Within GGA-PBE, a 2D sheet of ordered In<sub>0.5</sub>AlGa<sub>0.5</sub>Se<sub>3</sub> (+1.2% in-plane biaxial strain) is found to have a hole mass (harmonic mean over directions) of 0.536 m_e, an energy relative to the unstrained cell of 2.188 meV/atom and a mean in-plane stress, positive in tension of 1.098 N/m.
Experimentally, Cu3TaS4 (P-43m) has an optical gap of 2.7 eV (at an unstated temperature, by optical absorption). Within HSE06 hybrid DFT, sulvanite-type copper tantalum sulfide (space group P-43m, No. 215) is found to have a calculated band gap of 2.98 eV.
Within GGA-PBEsol, PbSrF<sub>2</sub>I<sub>2</sub> (space group R-3m, No. 166) is found to have a volume of 28.9 Å³/atom.
MnPTe<sub>3</sub> (space group R-3, No. 148) was studied in rev-vdW-DF2, where its energy of formation equals 0.01 eV/atom.
CaCd2As2 (space group P-3m1) was studied in r2SCAN meta-GGA (remark: without LO-TO splitting), where its top optical phonon equals 188 cm-1.
Within r2SCAN meta-GGA, xenotime yttrium orthophosphate (space group I4<sub>1</sub>/amd, No. 141) (shear strain of +2.25% between the [100] and [001] directions) is found to have a lowest optical phonon at the zone centre (negative if imaginary) of 115.7 cm⁻¹.
Sr<sub>2</sub>GaNbO<sub>6</sub> (strontium gallium niobium oxide) (space group P4/mmm, No. 123) was studied in AM05 (remark: doubtful: it includes the strain energy of another functional's geometry), where its energy of formation equals -2.85 eV/atom.
Within GGA-PBE, MnPd2Sb (space group Fm-3m) (on the lattice of MnNi2Sb) is found to have a density of states within about 0.2 eV of the Fermi level of 0.440 states/eV per atom, a mean Fermi velocity of 5.704 10⁵ m/s, a spin polarisation near the Fermi level of -10.35 % and a largest spin moment on one atom of 3.504 μB.
ordered Ga<sub>0.75</sub>Al<sub>0.25</sub>N (space group P3m1, No. 156) (under uniaxial strain of +2% in the [0001] direction) was studied in GGA-PBE, where its energy relative to the unstrained cell equals 4.634 meV/atom and its uniaxial stress, positive in tension equals 6.591 GPa.
Within GGA-PBEsol, ordered PbZr<sub>0.5</sub>Ti<sub>0.5</sub>O<sub>3</sub> (space group R3m, No. 160) is found to have a volume of 13.3 Å³/atom.
Within MACE-MPA-0 (machine-learned potential), CSi3O8 (space group P3m1) is found to have an energy of formation of -2.34 eV/atom.
LaFe<sub>3</sub>Si<sub>2</sub> (lanthanum iron silicide) (space group P6/mmm, No. 191) (ferromagnetic) was studied in GGA-PBE, where its lattice constant a equals 5.321 Å, its density equals 6.712 g/cm³ and its mean distance to the nearest neighbour equals 2.503 Å.